DFT results

optPBE-vdW gives Rh5Pd in P4/mmm a D(E) averaged from about 0.2 eV below to about 0.2 eV above EF of 1.528 states/eV per atom.
As measured, Ba5In4S7Te4 (Imm2) has a = 4.376, b = 39.11, c = 7.345 Å (293 K, diffraction, on the paper's own axes). HSE06 predicts that Ba5In4S7Te4 in Imm2 has an a of 4.395 angstrom, a lattice parameter b of 39.49 angstrom and a c-axis lattice parameter of 7.430 angstrom.
r²SCAN predicts that kesterite Cu2ZnGeTe4 has an a of 6.029 angstrom and a c-axis lattice parameter of 11.97 angstrom.
r²SCAN gives Ni3Sn in I4/mmm an a of 3.761 angstrom and a c-axis lattice parameter of 7.106 angstrom.
HSE06 predicts that Sc2Te3 (010) in P21/m (t_film = 10.1 Å) has an electron affinity χ of 4.25 eV.
HSE06+BSE gives ordered ZrSi0.5Ge0.5O4 in I-4m2 an electron–hole binding energy of the lowest direct excitonic state of 0.846 eV, a lowest bright exciton energy of 5.942 eV and an index of refraction at 589 nm (excitons included) of 2.069.
r²SCAN predicts that MgPd2Sb in Fm-3m has a calculated bandgap of 0.00 eV.
r²SCAN gives neutral niobium on the titanium site in TiNb5Al2C4 in P-3m1 (simulation box of 48 atoms) a D(E) averaged from about 0.4 eV below to about 0.4 eV above EF of 0.277 states/eV per atom.
PET-OMat-S (machine-learned potential) predicts that a neutral missing tellurium atom (site 2 of 4) in Pb2SnSeTe2 in P1 (24 atoms per supercell, pure elements as reference) has a defect formation energy of 1.96 eV.
PBEsol gives MnAl3 (100) in P42/mnm (t_film = 12.4 Å) an electron work function of 4.10 eV.
HISS+SOC gives BaAgSbSe3 (010) in P21/m (t_film = 6.3 Å) a calculated lowest direct bandgap of 1.338 eV.
MACE-MPA-0 (machine-learned potential) gives Zr2TaNb2Fe in C2/m an E_form of -0.02 eV/atom.
SOGGA11 predicts that silver at the copper position in Sc4IrCu2Al in R-3m (1 out of 8) has a D(E) averaged from about 0.4 eV below to about 0.4 eV above EF of 0.612 states/eV per atom.
HSE06 predicts that Eu2CN2Cl2 (010) in C2/m (t_film = 10.3 Å) has a VBM depth below vacuum of 3.74 eV.
r²SCAN gives a neutral missing lanthanum atom (14-fold site) in Mg3La4Ag in P4/mmm (simulation box of 32 atoms) a D(E) averaged from about 0.4 eV below to about 0.4 eV above EF of 0.989 states/eV per atom.
MACE-MPA-0 (machine-learned potential) gives MgHf2Ir3 in P4/mmm (remark: doubtful: it relaxed to a cell whose proportions differ from the given one's by over 8%) a stiffness matrix element C44 of 71.77 GPa and a Poisson's ratio (Voigt–Reuss–Hill average) of 0.401.